DFT results

PBEsol gives CdSnO3 (Pnma) (remark: without LO-TO splitting) a top zone-centre optical mode of 680 cm⁻¹.
HISS predicts that B19 MoRh (Pmma, #51) (remark: without LO-TO splitting) has a top zone-centre optical mode of 231 cm⁻¹.
PBEsol predicts that Zn4SSe2Te (Cmmm, #65) (remark: without LO-TO splitting) has a top zone-centre optical mode of 206 cm⁻¹.
PBEsol gives Zr2GaP (R-3m) (remark: without LO-TO splitting) a top zone-centre optical mode of 371 cm⁻¹.
SOGGA gives LaScO3 (P-6m2, #187) (remark: without LO-TO splitting) a top zone-centre optical mode of 650 cm⁻¹.
PBEsol predicts that Ba3Hf2O7 (I4/mmm) (+1.5% biaxial strain in the (100) plane, other dimensions held) (remark: without LO-TO splitting) has a top zone-centre optical mode of 638 cm⁻¹.
MACE-MPA-0 (machine-learned potential) predicts that BaSr2Al3Sn3H3 (R3, #146) (remark: without LO-TO splitting) has a top zone-centre optical mode of 1266 cm⁻¹.
r2SCAN gives Sc2ZnSnO6 (R3, #146) (ε_[0001] = -1%, uniaxial) (remark: without LO-TO splitting) a top zone-centre optical mode of 652 cm⁻¹.
PET-OMAD-S (machine-learned potential) gives ordered AlP0.2Sb0.8 (R3m, #160) (remark: without LO-TO splitting) a top zone-centre optical mode of 410 cm⁻¹.
rev-vdW-DF2 gives ZrAgIn2 (P4/mmm, #123) (remark: without LO-TO splitting) a top zone-centre optical mode of 191 cm⁻¹.
PBEsol gives Pb3SnTe4 (Cmmm, #65) (remark: without LO-TO splitting) a top zone-centre optical mode of 110 cm⁻¹. Measurements on Sn0.25Pb0.75Te (alloy, Fm-3m) find a highest zone-centre phonon of 35.7 cm⁻¹ (film, 300 K, infrared reflectivity).
PBEsol predicts that Hf5TiS6 (P-62m, #189) (remark: without LO-TO splitting) has a top zone-centre optical mode of 366 cm⁻¹.
PBEsol gives Rh3Cu6InSn2 (C2/m, #12) (under +4.5% shear between [010] and [100]) (remark: without LO-TO splitting) a top zone-centre optical mode of 241 cm⁻¹.
SevenNet-0 (machine-learned potential) gives NaScO2 (R-3m) (at 12 GPa) (remark: doubtful: it relaxed to a cell whose proportions differ from the given one's by over 8%; without LO-TO splitting) a top zone-centre optical mode of 800 cm⁻¹.
MACE-MPA-0 (machine-learned potential) gives TaAu2 (I4/mmm, #139) (remark: without LO-TO splitting) a top zone-centre optical mode of 143 cm⁻¹.
PBEsol predicts that CuSn5 (Cmmm, #65) (in the AgSn5 lattice) (remark: without LO-TO splitting) has a top zone-centre optical mode of 112 cm⁻¹.